According to r²SCAN, Pb3STe3Zn (Amm2) has a calculated band gap of 1.0 eV.
At the GGA-PBEsol level, As2CdPb (I-42d) shows a calculated band gap of 0.0 eV.
According to LC-ωPBE, Br3NaSn (Cmc21) (biaxially strained by +0.5% in the (010) plane) has a calculated band gap of 7.4 eV.
At the HSE level, Ta3TiC2 (Pm) shows a calculated band gap of 0.0 eV.
At the DFT-LDA level, I4In2Sr (C2/m) (under an applied pressure of 1 GPa) shows a calculated band gap of 1.9 eV.
At the PBEsol+D3 level, ZnSb2Se (R3m) (remark: doubtful: the gap is so narrow that the bands may be crossed or inverted) shows a calculated band gap of 0.1 eV.
According to HSE, LiYS2 (P3m1) has a calculated band gap of 3.6 eV.
At the N12 level, AgCdY2 (Fm-3m) shows a calculated band gap of 0.0 eV.
According to PBE0-1/3, C3Sn2Zr (Imm2) has a calculated band gap of 3.0 eV.
At the HSE06+D3(BJ) level, Se3TeTiW (P3m1) (biaxially strained by -1.5% in the (0001) plane) shows a calculated band gap of 0.0 eV.
At the LDA (VWN) level, Hf2MoTl (Cmmm) shows a calculated band gap of 0.0 eV.
According to r2SCAN+D4, O3SrZn2 (Immm) has a calculated band gap of 1.9 eV.
According to PBEsol+DMFT, HfNi2Si2 (I4/mmm) (under an applied pressure of 10 GPa) has a calculated band gap of 0.0 eV.
At the PBE0-1/3 level, AlBiGaP (P-4m2) shows a calculated band gap of 1.4 eV.
At the CAM-B3LYP level, CdO3Zn2 (Cmc21) shows a calculated band gap of 4.9 eV.
At the HSE level, AlCoIrTa (R3m) (biaxially strained by -2% in the (110) plane) shows a calculated band gap of 1.0 eV.
At the HSE level, B2Ba3O12Sn3 (P-62m) shows a calculated band gap of 4.3 eV.
According to HSE, InAlN2 (Pmm2) has a calculated band gap of 2.0 eV. In the lab, Al0.5In0.5N (alloy, wurtzite, P63mc) shows an optical gap of 2.56 eV (film, sputtered on sapphire, degenerate n-type 10^20-10^21 cm-3, Burstein-Moss shifted).
At the HSE level, HfZrTi2As2 (I4mm) (at 2.5 GPa) shows a calculated band gap of 0.0 eV.
At the HSE level, CaS4Sr3 (P4/mmm) shows a calculated band gap of 3.4 eV.
At the TASK level, LaO3Y (P-6m2) shows a calculated band gap of 3.4 eV.
According to PBEsol+SOC, CoIr3 (P4/mmm) has a calculated band gap of 0.0 eV.
According to PBEsol+SOC, SrTaIr2Al (I-4m2) has a calculated band gap of 0.0 eV.
According to HSE, FeRh4RuTi6 (I4/mmm) has a calculated band gap of 0.0 eV.
According to r²SCAN, Ba2CaO6W (I4/m) has a calculated band gap of 3.3 eV. Experiment gives Ba2CaO6W (I4/m) a band gap of 3.6 eV (powder, diffuse reflectance).
According to HSE, Ag2PS4 (I-42m) has a calculated band gap of 0.0 eV.
According to HSE, SnSe (P3m1) (on the lattice of GeSe) has a calculated band gap of 0.0 eV. When unstrained SnSe (phase not stated) is measured, the band gap is 0.9 eV (indirect, bulk).
According to HSE, BiCl6MgTl (P312) has a calculated band gap of 4.6 eV.
At the r²SCAN level, Cu2Se2Sr (I4/mmm) (in the SrCu2S2 lattice) (remark: doubtful: two programs disagree under PBEsol) shows a calculated band gap of 0.9 eV.
At the HSE level, CsK2P2RbZn (R3m) shows a calculated band gap of 1.4 eV.
According to vdW-DF-cx, TiTe4 (P4/mcc) has a calculated band gap of 0.0 eV.
At the HSE level, SrZnO2 (R-3m) (at 12 GPa) shows a calculated band gap of 4.2 eV. In experiments on SrZnO2 (Pnma), the band gap is 3.95 eV (nanostructure, optical absorption edge).